Volume: calculated and measured

### sylvanite AgAuTe4
| source | value | notes |
|---|---|---|
| expt. | 27.76 Å³/atom | diffraction |
| expt. | 27.81 Å³/atom | diffraction |
| DFT (PBE) | 29.45 Å³/atom | calculated |
| DFT-LDA | 25.89 Å³/atom | calculated |
| PBE0 | 29.66 Å³/atom | calculated |
| r2SCAN meta-GGA | 29.43 Å³/atom | calculated |
| DFT (PBEsol) | 26.85 Å³/atom | calculated |

### C6H12N2O8 (P21/c)
| source | value | notes |
|---|---|---|
| expt. | 9.44 Å³/atom | 300 K, diffraction |
| expt. | 9.42 Å³/atom | 300 K, diffraction |
| r2SCAN+rVV10 | 8.96 Å³/atom | calculated |

### τ-Ni21B6Sb2
| source | value | notes |
|---|---|---|
| expt. | 10.22 Å³/atom | diffraction |
| r2SCAN meta-GGA | 9.96 Å³/atom | calculated |
| DFT (PBE) | 10.18 Å³/atom | calculated |

### Pb(SCN)2 (C2/c)
| source | value | notes |
|---|---|---|
| expt. | 18.62 Å³/atom | diffraction |
| PET-OMAD-S (machine-learned potential) | 18.45 Å³/atom | calculated |
| r2SCAN+rVV10 | 18.33 Å³/atom | calculated |
| DFT (PBEsol) | 18.31 Å³/atom | calculated |
| r2SCAN meta-GGA | 18.97 Å³/atom | calculated |

### Cs2S (Pnma)
| source | value | notes |
|---|---|---|
| expt. | 39.93 Å³/atom | diffraction |
| r2SCAN+rVV10 | 38.98 Å³/atom | calculated |
| DFT (PBE) | 42.3 Å³/atom | calculated |
| r2SCAN meta-GGA | 40.7 Å³/atom | calculated |
| HSE06 hybrid DFT | 41.29 Å³/atom | calculated |
| DFT (PBEsol) | 38.53 Å³/atom | calculated |

### RbInMo2O8 (Pnma)
| source | value | notes |
|---|---|---|
| expt. | 16.38 Å³/atom | diffraction |
| r2SCAN meta-GGA | 16.69 Å³/atom | calculated |

### Ce2Pd9Sb3 (Cmcm)
| source | value | notes |
|---|---|---|
| expt. | 18.48 Å³/atom | diffraction |
| r2SCAN meta-GGA | 18.77 Å³/atom | calculated |

### CsSnI3 (Pnma)
| source | value | notes |
|---|---|---|
| expt. | 43.59 Å³/atom | 300 K, diffraction |
| PET-OMat-S (machine-learned potential) | 47.31 Å³/atom | calculated |
| HSE06 hybrid DFT | 46.35 Å³/atom | calculated |
| r2SCAN meta-GGA | 47.28 Å³/atom | calculated |
| DFT (PBE) | 47.3 Å³/atom | calculated |
| r2SCAN+rVV10 | 45.54 Å³/atom | calculated |

### PbSb2O6 (P-31m)
| source | value | notes |
|---|---|---|
| expt. | 14.54 Å³/atom | diffraction |
| expt. | 14.49 Å³/atom | diffraction |
| DFT (PBE) | 15.25 Å³/atom | calculated |
| HSE06 hybrid DFT | 14.76 Å³/atom | calculated |
| SevenNet-l3i5 (machine-learned potential) | 15.29 Å³/atom | calculated |
| DFT (PBEsol) | 14.69 Å³/atom | calculated |
| r2SCAN meta-GGA | 14.72 Å³/atom | calculated |

### Cs2NaAlF6 (R-3m)
| source | value | notes |
|---|---|---|
| expt. | 16.42 Å³/atom | diffraction |
| expt. | 16.46 Å³/atom | diffraction |
| DFT (PBE) | 17.36 Å³/atom | calculated |

### C18H17Cl2NO5 (P1)
| source | value | notes |
|---|---|---|
| expt. | 10.88 Å³/atom | 296 K, diffraction |
| r2SCAN+rVV10 | 10.06 Å³/atom | calculated |

### V(C4O4)F·2H2O (P21/c)
| source | value | notes |
|---|---|---|
| expt. | 10.15 Å³/atom | 295 K, diffraction |
| r2SCAN+U+rVV10 | 9.94 Å³/atom | calculated |

### Na2SnTeO6 (P21/c)
| source | value | notes |
|---|---|---|
| expt. | 11.35 Å³/atom | diffraction |
| r2SCAN+rVV10 | 11.3 Å³/atom | calculated |
| HSE06 hybrid DFT | 11.38 Å³/atom | calculated |
| the RPA on the volume (on PBEsol's orbitals) | 11.39 Å³/atom | calculated |
| r2SCAN meta-GGA | 11.41 Å³/atom | calculated |

### cubic Laves phase YCo2 (Fd-3m)
| source | value | notes |
|---|---|---|
| expt. | 15.65 Å³/atom | diffraction |
| DFT (PBEsol) | 14.56 Å³/atom | calculated |
| vdW-DF2 | 16.17 Å³/atom | calculated |
| DFT (PBE) | 15.42 Å³/atom | calculated |
| PET-OMat-S (machine-learned potential) | 15.23 Å³/atom | calculated |
| r2SCAN meta-GGA | 15.38 Å³/atom | calculated |

### C5H7ClN2O3S (P21/c)
| source | value | notes |
|---|---|---|
| expt. | 11.12 Å³/atom | 293 K, diffraction |
| r2SCAN+rVV10 | 10.73 Å³/atom | calculated |

### ZnB12O14(OH)10 (P21/c)
| source | value | notes |
|---|---|---|
| expt. | 8.94 Å³/atom | 296 K, diffraction |
| HSE06 hybrid DFT | 9.07 Å³/atom | calculated |
| PBE0 | 9.06 Å³/atom | calculated |
| r2SCAN meta-GGA | 8.89 Å³/atom | calculated |
| DFT (PBE) | 9.32 Å³/atom | calculated |
| DFT (PBEsol) | 8.88 Å³/atom | calculated |